| Crystal | Symmetry | System | experiment | Theory | Remark | Result |
|---|---|---|---|---|---|---|
| W2Mo2SeTe7 | Pm | (001) biaxial strain, ε = +1% | - | optB88-vdW | - | electronic density of states near the Fermi level (within about 0.4 eV) 0.352 states/eV per atom |
| ZrCl3 | P63/mcm | +1.6% biaxial strain in the (0001) plane, other dimensions held | - | LDA | - | energy relative to the unstrained structure 1.453 meV per atom; half-trace of the in-plane stress tensor (compression negative) 0.590 GPa |
| HfZrO4 (hafnium zirconium oxide) | I-4m2 | +1.5% shear, axes [110] and [001] | Hf0.5Zr0.5O2 (ferroelectric orthorhombic, Pca21): static permittivity 40 (film, 10 nm, C-V measurement) | PBEsol | - | static dielectric constant ε0 14.5 |
| LiBiO3 (lithium bismuth oxide) | R-3 | - | - | PBEsol | without LO-TO splitting | maximum zone-center phonon frequency (no LO-TO splitting) 540 1/cm |
| MgZnO2 (magnesium zinc oxide) | R-3m | (0001) biaxial strain, ε = +1% | - | rigid-ion Morse (force field) | - | volume per atom 9.4 Å^3/atom |
| Li-Pd compound LiPd | P-6m2 | - | - | WC | - | electronic density of states near the Fermi level (within about 0.2 eV) 0.312 states/eV per atom; mean Fermi velocity ⟨vF⟩ 7.607 10⁵ m/s; isotropic shear modulus μ (Hill approximation) 37.06 GPa; E_VRH 97.99 GPa; single-crystal elastic constant C11 186.7 GPa; single-crystal elastic constant C12 96.10 GPa |
| spinel MgIn2Se4 | - | - | - | PBE+D2 | - | calculated bandgap 0.90 eV |
| Li2TaOsS6 (lithium tantalum osmium sulfide) | R3 | - | - | MACE-MPA-0 (machine-learned potential) | - | formation energy per atom -0.60 eV/atom |
| W2MoSi6 | C222 | +1% biaxial strain in the (001) plane | - | PBE | - | softest optical mode frequency at q = 0 (negative if unstable) 149.8 1/cm |
| Na3LiS4 (sodium lithium sulfide) | P3m1 | (0001) biaxial strain, ε = -2% | - | PBEsol | - | volume per atom 19.7 Å^3/atom |
| zinc-blende GaN | F-43m | - | GaN (P63mc): volume 11.52 Å³/atom (diffraction) | PBE | - | volume per atom 11.8 Å^3/atom |
| AuCl (gold chloride) | - | 2D form, ε_biax = -1% in plane | - | SCAN | - | ionization potential 5.67 eV |